Computed values

formula  symmetry  system  theory  remark  result  experiment
BaTiO2S  Pmm2  -2.4% biaxial strain in the (010) plane  MACE-MPA-0+D3(BJ) (machine-learned potential)  -  cell volume per atom 16.9 Å³/atom  -
HfO4Si  Cmmm, #65  -  revTPSS  -  calculated minimum vertical band gap 1.891 eV  -
c-HfO2  -  -  HSE06@PBE  -  calculated minimum vertical band gap 5.626 eV  HfO2 (monoclinic, P21/c): smallest direct gap 5.61 eV (powder, 300 K, diffuse reflectance)
Cd3HgTe6Zn2  P3m1, #156  -  PBE  -  formation energy from the elements -0.39 eV/atom  -
ordered GaSe0.25S0.75  P-3m1, #164  P-3m1 ordered phase, 17% dissimilar pairs  PET-OMat-S+D3(BJ) (machine-learned potential)  -  cell volume per atom 22.2 Å³/atom  -
CGe  -  isolated sheet, uniaxial Δa/a0 = +1.6% at fixed transverse dimensions, with a the shortest lattice vector  PBEsol  -  calculated minimum vertical band gap 2.041 eV  -
B3Ir2  C2/m, #12  uniaxially strained by +0.75% along [001]  RPBE  -  DOS near EF (about ±0.2 eV) 0.312 states/eV per atom  -
Cr2Ga  I4/mmm, #139  -  SevenNet-l3i5 (machine-learned potential)  -  incompressibility 163 GPa  -
Cd2SSe  P-4m2  -  LAK  -  calculated energy gap 1.41 eV  -
O6ScTi2Y  P3m1, #156  -  PBE  -  magnetic moment per atom 0.20 μ_B/atom  -
zinc-blende InSb  F-43m  -  PBEsol  -  Vickers hardness HV from an empirical formula 3.035 GPa; isotropic aggregate VP 3.500 km/s; aggregate shear-wave velocity VS 1.884 km/s; θD^el 192.0 K  Vickers hardness 2.16 GPa (sphalerite, square pyramid, H50), longitudinal speed of sound 3.59 km/s (293 K), transverse speed of sound 1.91 km/s (293 K), Debye temperature 200 K (calorimetric, limit at 0 K)
L12 Pd3Sn  Pm-3m, #221  -  RPBE  -  cell volume per atom 16.9 Å³/atom  volume 15.61 Å³/atom (diffraction)
Cd3Mg2O8Zn3  Pm, #6  -  PBEsol  -  lattice parameter a 5.833 Å; unit-cell parameter b 3.333 Å; cell length c 11.13 Å; density 5.524 g/cm^3; average nearest-neighbor distance 2.008 Å; cell angle beta (conventional cell) 99.35 °  -
cubic CdTe  -  -  PBEsol+D3  -  calculated energy gap 0.77 eV  band gap 1.5 eV (sphalerite, at Γ)
MoN5V4  R-3m, #166  under 8 GPa pressure  PBEsol  -  calculated energy gap 0.00 eV  -
Li2MnO2  Immm, #71  -  MACE-MPA-0 (machine-learned potential)  not the ground state; doubtful: it relaxed to a cell whose proportions differ from the given one's by over 8%  incompressibility 68 GPa  -
MoNb2Se8W  Pmm2, #25  +1% biaxial strain parallel to (010), zero out-of-plane strain  r2SCAN+D3(BJ)  -  DOS near EF (about ±0.4 eV) 0.482 states/eV per atom  -
AsHgNSn  P3m1, #156  -  PET-OMAD-S (machine-learned potential)  without LO-TO splitting  highest-frequency Γ mode without LO–TO splitting 541 cm^-1  -
CoSeTeY  P3m1, #156  -  LDA  -  density 7.517 g/cm^3; average nearest-neighbor distance 2.574 Å; lattice parameter a 3.755 Å; cell length c 6.413 Å; mean Y-site bond distance (CN = 7) 2.939 Å  -
In2PBi  R3m  -  PBE+D3(BJ)  -  calculated energy gap 0.00 eV  -
Al3CoCuNi  Pm, #6  under biaxial strain of -2.25% in the (010) plane  PBEsol  -  cell volume per atom 11.8 Å³/atom  -
MoSSe  P-6m2, #187  -  r2SCAN  -  calculated energy gap 0.74 eV  MoSSe (P3m1): optical gap 1.68 eV (film, 1 layer, photoluminescence)
L12 MnNi3  Pm-3m, #221  -  PET-OMat-S (machine-learned potential)  without LO-TO splitting  highest-frequency Γ mode without LO–TO splitting 287 cm^-1  -
CdCuO2  P4/mmm, #123  -  rev-vdW-DF2  -  density 7.383 g/cm^3; average nearest-neighbor distance 2.071 Å; lattice parameter a 3.864 Å; cell length c 3.132 Å; mean Cu-site bond distance (CN = 4) 1.932 Å  -